Computed values

Crystal & Space group & Case & Theory & Result & measured \\
\hline
aluminium antimonide & - & uniaxial [110] strain of +2%, laterally clamped & RS-DDH & computed min. direct gap 1.705 eV & unstrained AlSb (F-43m): smallest direct gap = 2.22 eV \\
tetragonal Ag8Al & I4/mmm & - & PBEsol & compression modulus 120 GPa & - \\
RuW2N3 & Cm & - & r²SCAN & electron-phonon coupling parameter 0.581; electron mean free path λ (300 K) 3.781 nm & - \\
hexagonal CaInAsO & P6_3mc & - & PBEsol & reciprocal of the direction-averaged inverse hole effective mass 0.197 m₀; arithmetic mean of the Voigt and Reuss shear moduli 30.15 GPa; polycrystalline Young's modulus (Hill) 77.42 GPa; C11 114.0 GPa; C12 45.57 GPa & - \\
orthorhombic GaAlIn2NAs3 & Pmm2 & - & PBEsol & mean atomic volume 21.8 Å3/atom & - \\
orthorhombic ordered Sn0.25Ge0.5Si0.25O2 & Cmmm & - & r²SCAN & average electron effective mass 0.28 m₀ & - \\
rhombohedral PtCdF6 & R-3 & - & r²SCAN & density ρ 6.343 g/cm^3; mean NN distance 1.979 Å; a 5.105 Å; c 14.66 Å; mean distance d_avg of the 6 nearest atoms from the Cd site 2.231 Å & density = 6.28 g/cm³ (LiSbF6 type, powder), a = 5.12, c = 14.62 Å (LiSbF6 type, powder) \\
hexagonal Ti4AlC2Se & P-6m2 & - & PBEsol & compression modulus 156 GPa & - \\
orthorhombic VW2NbC4 & Cmmm & - & HSE06 & computed band-gap energy 0.00 eV & - \\
orthorhombic Ag2HgSnS2Se2 & Fmm2 & +2.4% isotropic strain within the (001) plane & LDA & mean atomic volume 25.1 Å3/atom & - \\
cubic TaIrCu4 & F-43m & - & PBEsol & compression modulus 238 GPa & - \\
trigonal ordered GaAs0.5Sb0.5 & P3m1 & at p = 4 GPa & r2SCAN+rVV10 & mean atomic volume 24.1 Å3/atom & - \\